According to r2SCAN+D3(BJ), the SnGeSiN4(010) surface in P2_1/m (7.8 Å slab) has an IP of 5.87 eV.

According to DFT-PBEsol, the ordered Ga0.5Al0.5Sb(11-20) surface in R3m (4.4 Å slab) (remark: doubtful: it includes the strain energy of another functional's geometry) has a γ_surf of 0.50 J m-2.

At the hybrid DFT (HSE06) level, a sheet of BiSbSTe2 in R3m (1 layer) shows a calculated smallest valence-to-conduction band gap at the same k-point of 1.732 eV.

Experimentally, SiO2 (amorphous) has an ionisation energy of 9.4 eV. At the PBEsol+D3(BJ) level, the SiO2(010) surface in Cc (4.3 Å slab) shows an IP of 8.07 eV.

In experiments on Y2O3 (Ia-3), the band gap is 5.6 eV (approximate value). According to DFT-PBE, Y2O3 in R-3c has a calculated largest gap near E_F of 4.500 eV and a calculated occupied-unoccupied gap of 4.500 eV.

At the BLYP+D3 level, K3ZnH5 in I4/mcm shows a calculated largest gap near E_F of 3.863 eV and a calculated occupied-unoccupied gap of 3.863 eV.

Measurements on ZnO (P63mc) find an ionisation energy of 7.82 eV (photoemission threshold). According to r2SCAN+D3(BJ), the ZnO(110) surface in P4_2/mnm (9.8 Å slab) has an IP of 6.01 eV.

At the DFT (LDA) level, hexagonal Gd2O3 in P-3m1 shows a magnetization M of 2.80 μB per atom.

According to DFT-PBEsol, Ga4Sc3AlO12 in P1 has a directionally averaged hole effective mass (harmonic mean) of 4.264 mₑ and a mixing energy relative to GaAlO3 and GaScO3 in the Cm structure of -18.03 meV/atom.

According to DFT-PBE, a film with its surfaces parallel to the (001) planes of AlCu (around 13 Å in thickness, indices relative to the ordered structure's axes, outermost Cu exchanged for Ag) has a calculated E_gap of 0.00 eV.

According to rSCAN, ZnIn2Te4 in I-4 has an electron band mass of 0.13 mₑ.

According to r2SCAN+SOC, the ordered Ta0.5Nb0.5C(11-20) surface in R-3m (4.7 Å slab) has a DOS within ~0.2 eV of E_F of 0.493 states/eV per atom.

According to DFT-PBE, Zn at the As position (8-fold site) in YCuAs2 in P4/nmm (1-in-16 replacement) has a DOS within ~0.4 eV of E_F of 0.214 states/eV per atom.

Experiment gives SnO2 (Pbcn) a band gap of 3.79 eV (film, (100) face, optical transmittance). At the hybrid DFT (HSE06) level, the α-PbO2-type SnO2(100) surface in Pbcn (7.2 Å slab) shows a calculated E_gap of 2.54 eV.

According to RPBE, the CrAu4(110) surface in I4/m (4.6 Å slab) (remark: doubtful: it includes the strain energy of another functional's geometry) has a γ_surf of 1.05 J m-2.

At the SevenNet-0 (machine-learned potential) level, Al2CTe in R3m shows an E_f of -0.01 eV/atom.